Computed values

compound & space group & theory & calculated band gap [eV] & expt. \\
\hline
AlLaGe & I4$_1$md, no. 109 & HSE06 hybrid DFT & 0.0 & band gap = 0 eV (body-centred tetragonal, LaPtSi type, metallic, no gap) \\
TeAsBr & P3m1, no. 156 & HSE06+D3 & 1.5 & - \\